Formula & Space group & System & Functional & Remark & Result & experiment \\
\hline
rhombohedral Bi2Au3KRb2 & R-3m & - & HSE06 hybrid DFT & - & electron effective mass 0.38 m_e & - \\
orthorhombic WB4 (tungsten tetraboride) & Immm & shear strain of +3.38% between the [100] and [010] directions & PET-OMat-S (machine-learned potential) & - & energy relative to the unstrained cell 7.507 meV/atom; shear stress 8.245 GPa & - \\
orthorhombic Zn2MgS3 & C222_1 & - & SevenNet-0+D3(BJ) (machine-learned potential) & - & energy relative to the I-4m2 order 0.746 meV/atom & - \\
orthorhombic FeC4O4 & Ibam & using the RuC4O4 cell parameters & CAM-B3LYP & - & theoretical band gap 5.52 eV & - \\
tetragonal InCo2MnN & P4/mmm & - & r2SCAN meta-GGA & doubtful & volume 11.8 Å³/atom & - \\
hexagonal PbRhSc3Y3Si & P-6 & (0001) in-plane biaxial strain of -3.6% & r2SCAN meta-GGA & - & volume 23.3 Å³/atom & - \\
trigonal YLaGeN2O2 & P3m1 & - & MS-B86bl & - & hole mass (harmonic mean over directions) 1.806 m_e & - \\
cubic Ag3AsO4 (trisilver arsenate) & P-43n & P = 4 GPa & SG4 & - & volume 13.6 Å³/atom & Ag3AsO4 (P-43n) at ambient pressure: volume 14.31 Å³/atom (diffraction) \\
Zr3InN & Pm-3m & -3% uniaxial strain along [001] & HSE06 hybrid DFT & - & theoretical band gap 0.00 eV & - \\
trigonal Co3CrSb4 & P-3m1 & parallel spin alignment & DFT (PBEsol) & - & density of states within about 0.4 eV of the Fermi level 0.678 states/eV per atom; spin polarisation near the Fermi level 3.14 %; largest spin moment on one atom 2.732 μB & - \\
monoclinic Hf2VSeS5 & Cm & P = 1 GPa & rVV10+SOC & - & magnetic moment 0.11 μB/atom & - \\
orthorhombic SnGaLaCa & Amm2 & - & r2SCAN meta-GGA & - & formation energy -0.76 eV/atom & - \\
orthorhombic IrCoLaAsP & C222 & - & DFT (PBEsol) & - & formation energy -0.87 eV/atom & - \\
rock-salt yttrium monosulphide & - & - & r2SCAN meta-GGA & - & density of states within about 0.2 eV of the Fermi level 0.438 states/eV per atom; mean Fermi velocity 9.031 10⁵ m/s; shear modulus (Hill average) 49.57 GPa; Young's modulus (Hill average) 127.7 GPa; elastic constant C11 246.5 GPa; elastic constant C12 27.48 GPa & shear modulus 48.88 GPa (NaCl type, polycrystal), Young's modulus 125.5 GPa (single crystal, isotropic average of ultrasonic single-crystal elastic constants), C11 250 GPa, C12 20 GPa \\
rhombohedral Cu7S5SeTe & R3m & - & r2SCAN meta-GGA & - & volume 18.6 Å³/atom & - \\
rhombohedral Ga2SeS & R3m & R3m atomic arrangement with 50% mixed pairs & PBEsol+D3(BJ) & doubtful: it includes the strain energy of another functional's geometry & energy relative to the P2/m order 3.472 meV/atom & - \\